{"formula": "Ca2In", "sg": "I4/mmm", "xc": "rSCAN", "formation energy from the elements [eV/atom]": -0.4}
{"formula": "niobium tungsten ruthenium carbide (NbWRuC3)", "sg": "Amm2", "xc": "HSE06", "formation energy from the elements [eV/atom]": 0.0}
{"formula": "ZrZnSn intermetallic", "sg": "P63/mmc", "xc": "AM05", "formation energy from the elements [eV/atom]": -0.3}
{"formula": "strontium magnesium tin nitride (SrMg3SnN4)", "sg": "Cm", "xc": "WC", "remark": "doubtful: it includes the strain energy of another functional's geometry", "formation energy from the elements [eV/atom]": -0.8}
{"formula": "SrCaAu2Zn2", "sg": "P-3m1", "xc": "HSE06", "formation energy from the elements [eV/atom]": -0.6}
{"formula": "GaCd2NaSe3S", "sg": "Cm", "xc": "rVV10", "remark": "doubtful: it includes the strain energy of another functional's geometry", "formation energy from the elements [eV/atom]": -0.8}
{"formula": "YCsS2O8", "sg": "P-3m1", "xc": "SevenNet-0 (machine-learned potential)", "formation energy from the elements [eV/atom]": -2.1}
{"formula": "calcium gallium silicide (CaGa2Si2)", "sg": "P63/mmc", "xc": "LDA", "formation energy from the elements [eV/atom]": -0.2}
{"formula": "Cu4AlSn intermetallic", "sg": "F-43m", "xc": "r2SCAN", "formation energy from the elements [eV/atom]": 0.0}
{"formula": "SrAgZnGa", "sg": "R3m", "xc": "r2SCAN", "formation energy from the elements [eV/atom]": -0.3}
{"formula": "PbSnMg2PAs3", "sg": "P1", "xc": "r2SCAN+rVV10", "formation energy from the elements [eV/atom]": -0.3}
{"formula": "V4FeW3 intermetallic", "sg": "Im-3m", "xc": "HSE06", "formation energy from the elements [eV/atom]": 0.0}
{"formula": "Zr2Hf2Se3S2Te3", "sg": "Pm", "xc": "LDA", "formation energy from the elements [eV/atom]": -1.3}
{"formula": "PbSe2O6", "sg": "P21/c", "xc": "PBEsol+D3(BJ)", "formation energy from the elements [eV/atom]": -0.9}
{"formula": "LiBaAs", "sg": "P-6m2", "xc": "LDA", "formation energy from the elements [eV/atom]": -1.0}
{"formula": "VWRhAu intermetallic", "sg": "Pmmm", "xc": "mBEEF", "formation energy from the elements [eV/atom]": -0.1}
{"formula": "zirconium rhenium tin sulfide (ZrReSn2S8)", "sg": "C2/m", "xc": "PBEsol", "formation energy from the elements [eV/atom]": -0.6}
{"formula": "cesium sodium cadmium sulfide (CsNaCdS2)", "sg": "I-4m2", "xc": "LDA", "formation energy from the elements [eV/atom]": -1.1}
{"formula": "Pb3Sn3Se2Te4", "sg": "C2/m", "xc": "PBEsol", "formation energy from the elements [eV/atom]": -0.4}
{"formula": "Cd3BeTe3S", "sg": "Cm", "xc": "AM05", "formation energy from the elements [eV/atom]": -0.4}
{"formula": "YNaSeTe", "sg": "R3m", "xc": "PBEsol", "formation energy from the elements [eV/atom]": -1.5}
{"formula": "PdCu intermetallic", "sg": "R-3m", "xc": "rMS-RPBEl", "formation energy from the elements [eV/atom]": -0.1, "lab value": "PdCu (Pm-3m): formation enthalpy = -25.3 kJ/mol"}
{"formula": "Sc6P3TeSe2", "sg": "C2/m", "xc": "PBEsol", "formation energy from the elements [eV/atom]": -1.6}
{"formula": "Zr2S4Br3Cl", "sg": "P1", "xc": "BEEF-vdW", "formation energy from the elements [eV/atom]": -1.4}